Calculated properties

Within DFT-PBEsol, Mo2Co in Fm-3m (at 8 GPa) is found to have a mean atomic volume of 15 Å³ per atom.

Zr5C2N3 in R-3m was studied in MACE-MPA-0 (machine-learned potential), where its bulk modulus B equals 258 GPa.

TiGeN2O in Cc, No. 9 was studied in DFT-PBE, where its mean atomic volume equals 16 Å³ per atom.

Within rSCAN, Al4Sb3As in P-43m is found to have a calculated energy band gap of 1.1 eV.

Within DFT-PBEsol, tetragonal CsO2 in I4/mmm (remark: without LO-TO splitting) is found to have a top zone-centre optical mode of 1189 cm^-1. In experiments on it, the highest zone-centre phonon is 1136 cm⁻¹ (single crystal, Raman).

Within DFT-PBE, InTiCN in P4/mmm, No. 123 is found to have a density of electronic states g(E) within roughly 0.2 eV on either side of the Fermi level of 0.324 states/eV per atom and a Fermi-surface average of vF of 5.173 10⁵ m/s.

TaZrCu in I4mm, No. 107 was studied in WC, where its density of electronic states g(E) within roughly 0.2 eV on either side of the Fermi level equals 0.932 states/eV per atom.

Within DFT (r2SCAN), RhCo in R-3m, No. 166 is found to have a magnetic moment per atom of 1.4 μ_B/atom.

Within PET-MAD-S 1.6 (machine-learned potential), NbTa5IrPt in Pmm2 is found to have a mean atomic volume of 17 Å³ per atom.

MoC (molybdenum monocarbide) in P6_3/mmc, No. 194 (on the lattice of MoN) was studied in DFT-PBE, where its density of electronic states g(E) within roughly 0.2 eV on either side of the Fermi level equals 0.363 states/eV per atom.

Within DFT-PBE, ordered Ba0.5Sr0.5Fe2Se3 in Amm2, No. 38 (spins alternating (100) planes) is found to have a theoretical density of 5.316 g/cc and an average nearest-neighbor distance ⟨dNN⟩ of 2.526 Å.

Within HSE06@PBE, a 2D sheet of PtS2 (platinum(IV) sulfide) is found to have an ionization potential of 7.0 eV.